DFT results

compound	space group	case	expt.	method	remark	result
CaPbTi2O6	No. 99	uniaxial strain ∥ [110]: +2.4%, transverse dimensions constant	-	PBEsol	doubtful	effective mass of electrons 0.72 m₀
Heusler Ni2MnSn	No. 225	-	saturation moment per atom 1.012 μB (saturation magnetisation)	r2SCAN	-	magnetic moment 1.1 μB per atom